When a sheet of WMoS4 (on the lattice of WMoSe4) is calculated with HSE06@PBE, the theoretical bandgap energy is 1.3 eV.

We ran GGA-PBE on Ge4S3Se5 (space group C2) (+1% biaxial strain in the (001) plane) and found that its orientationally averaged effective hole mass (harmonic average) is 1.710 m₀, its strain energy E_s is 0.707 meV atom⁻¹ and its avg. in-plane stress (+ = tension) is 0.418 GPa.

When ordered Hf0.25Zr0.75O2 (space group No. 115) (under biaxial strain of -0.75% in the (001) plane) is calculated with GGA-PBE, the effective mass of electrons is 0.92 m₀.

When NbSSe (space group P3m1) (+2.4% biaxial strain in the (0001) plane, other dimensions held) is calculated with GGA-PBEsol (remark: doubtful), the density of states within about 0.4 eV of the Fermi energy is 0.720 states/eV per atom.

When KZnP (space group No. 194) (under biaxial strain of +2% in the (0001) plane) is calculated with r²SCAN (remark: without LO-TO splitting), the top zone-centre optical mode is 296 cm⁻¹.

We ran PET-MAD-S 1.6 (machine-learned potential) on K2ZrWSe6 (space group P4/mmm) and found that its elastic stiffness coefficient c44 is 20.79 GPa.

When Ba2TiSnO6 (space group No. 25) is calculated with GGA-PBE, the lattice parameter a is 4.110 angstrom, the b lattice parameter is 8.165 angstrom, the lattice constant c is 4.195 angstrom, the density is 6.336 g/cm^3, the average nearest-neighbour interatomic distance is 2.155 angstrom and the minimum first-shell distance around Sn is 2.055 angstrom.

We ran LDA on ordered Sc0.5Al0.5N (space group No. 156) (at 3 GPa) and found that its average volume per atom is 12 Å³ per atom.

We ran LDA on MoVSe4 (space group No. 65) (remark: doubtful: it includes the strain energy of another functional's geometry) and found that its E_form is -0.4 eV/atom.

We ran vdW-DF-cx on HgZnOS (space group No. 156) and found that its density of states within about 0.2 eV of the Fermi energy is 0.172 states/eV per atom and its avg. Fermi velocity v_F is 2.000 10⁵ m/s.

When PdNi (space group R-3m) is calculated with r²SCAN, the density of states within about 0.2 eV of the Fermi energy is 0.580 states/eV per atom, the avg. Fermi velocity v_F is 4.935 10⁵ m/s, the DOS spin polarization near E_F is -49.62 % and the maximum local spin moment is 1.019 μ_B.

We ran r2SCAN+D3(BJ) on GaAl2SbAs2 (space group No. 119) (at 6 GPa) and found that its effective mass of electrons is 0.34 m₀.

We ran PBE+D3(BJ) on ZrSnS3Se (space group No. 156) (under biaxial strain of -2.4% in the (0001) plane) and found that its lattice parameter a is 3.590 angstrom, its lattice constant c is 11.93 angstrom, its density is 4.803 g/cm^3, its average nearest-neighbour interatomic distance is 2.570 angstrom, its minimum first-shell distance around Sn is 2.561 angstrom and its distance from Sn to its farthest first-shell neighbor is 2.562 angstrom.

We ran PBE+D3(BJ) on anti-Ruddlesden–Popper Ba4As2O (space group No. 139) and found that its theoretical bandgap energy is 0.6 eV.

We ran HSE on In2Al2PAs3 (space group Pmm2) and found that its theoretical min. direct gap is 1.624 eV.

When wurtzite indium(III) phosphide (space group No. 186) (+2% uniaxial deformation along [0001], cell otherwise fixed) is calculated with r2SCAN+D4, the lowest zone-center optical phonon frequency (negative if imaginary) is 55.61 cm⁻¹.

When GeHf5N8 (space group I-4) (-2% biaxial strain in the (001) plane) is calculated with GGA-PBEsol, the theoretical min. direct gap is 1.772 eV.

When TiWNi2Si4 (space group No. 10) (at 2 GPa) is calculated with GGA-PBE, the average volume per atom is 13 Å³ per atom.

When CrCuO2 (space group R-3m) (at 10 GPa) is calculated with GGA-PBEsol, the lattice parameter a is 2.890 angstrom, the lattice constant c is 16.86 angstrom, the density is 6.029 g/cm^3, the average nearest-neighbour interatomic distance is 1.842 angstrom and the average Cu-site bond length (2 nearest neighbors) is 1.808 angstrom. Experiment gives CrCuO2 (delafossite, R-3m) at ambient pressure a = 2.977, c = 17.111 Å.

We ran GGA-PBEsol on RbLaSn2O6 (space group No. 121) (remark: doubtful) and found that its orientationally averaged effective hole mass (harmonic average) is 1.392 m₀.

We ran PBE0 on ordered Ge0.5Sn0.5O2 (space group No. 65) and found that its theoretical bandgap energy is 3.1 eV.

When InNaO (space group P4/mmm) (+1% biaxial strain in the (001) plane) is calculated with PET-OMAD-S (machine-learned potential), the average volume per atom is 17 Å³ per atom.

When TiC (titanium monocarbide) (space group No. 156) is calculated with GFN1-xTB (tight binding), the average volume per atom is 11 Å³ per atom. In experiments on TiC (Fm-3m), the volume is 10.13 Å³/atom (diffraction).

When TiW3Al2C2 (space group No. 164) (P-3m1 ordering, 17% unlike pairs) is calculated with AM05 (remark: doubtful: it includes the strain energy of another functional's geometry), the total-energy difference E − E(ordered P3m1) is 0.639 meV atom⁻¹.

We ran GGA-PBEsol on CoAuIn2 (space group No. 65) (remark: doubtful: it includes the strain energy of another functional's geometry) and found that its E_form is 0.0 eV/atom.

When GaP (gallium(III) phosphide) is calculated with PBE+SOC (remark: doubtful), the effective mass of electrons is 0.10 m₀. When GaP (F-43m) is measured, the electron mass is 0.35 m_e (zincblende).

We ran GGA-PBE on Pb2CGe (space group No. 8) and found that its average volume per atom is 26 Å³ per atom.

We ran GGA-PBE on Sn4Ge3C3 (space group No. 44) and found that its density is 5.786 g/cm^3, its average nearest-neighbour interatomic distance is 2.229 angstrom, its lattice parameter a is 3.460 angstrom, its b lattice parameter is 3.493 angstrom, its lattice constant c is 34.62 angstrom and its average C-site bond length (4 nearest neighbors) is 2.151 angstrom.

We ran GGA-PBE on CoAl (cobalt aluminide) (space group No. 166) and found that its density of states within about 0.2 eV of the Fermi energy is 0.880 states/eV per atom, its avg. Fermi velocity v_F is 3.442 10⁵ m/s, its DOS spin polarization near E_F is -38.09 %, its maximum local spin moment is 0.720 μ_B and its E − E(P2/m) is 175.0 meV atom⁻¹.

We ran LDA on Ca2CuO2Cl2 (space group I4/mmm) (-1% biaxial strain in the (001) plane) (remark: doubtful) and found that its strain perpendicular to the (001) plane is 1.107 %.

We ran LDA on ordered Zr0.5Ti0.5Ge (space group No. 38) (under biaxial strain of +1% in the (001) plane) and found that its lattice parameter a is 7.508 angstrom, its b lattice parameter is 3.816 angstrom, its lattice constant c is 4.678 angstrom, its density is 7.045 g/cm^3, its average nearest-neighbour interatomic distance is 2.644 angstrom and its minimum first-shell distance around Zr is 2.755 angstrom.

We ran GGA-PBE on Sn2ZnSe3 (space group No. 164) and found that its average volume per atom is 25 Å³ per atom.